According to PET-MAD-S 1.6 (machine-learned potential), SnZnCu2Se2S2 (No. 5) (SL with (m, n) = (1, 1)) has a volume per atom of 21.5 Å3/atom.
As measured, PdSi (Pnma) has a volume of 14.51 Å³/atom (diffraction). According to PET-OMat-S (machine-learned potential), MnP-type PdSi has a volume per atom of 15.1 Å3/atom.
In experiments on NbLiO3 (R3c), the volume is 10.62 Å³/atom (300 K, diffraction). According to PET-MAD-S 1.6+D3(BJ) (machine-learned potential), trigonal NbLiO3 has a volume per atom of 10.4 Å3/atom.
According to PBEsol, CaZrIr4 (Pmma) (2 + 2 superlattice) has a volume per atom of 17.1 Å3/atom.